DFT results

DFT (r2SCAN) gives tantalum niobium ruthenium nitride (Ta2NbRuN4) (Pmm2) an atomic volume of 10.7 Å^3/atom.

DFT (r2SCAN) predicts that Ag2Se (P212121) has an atomic volume of 20.1 Å^3/atom. Experiment gives it a volume of 19.80 Å³/atom (diffraction).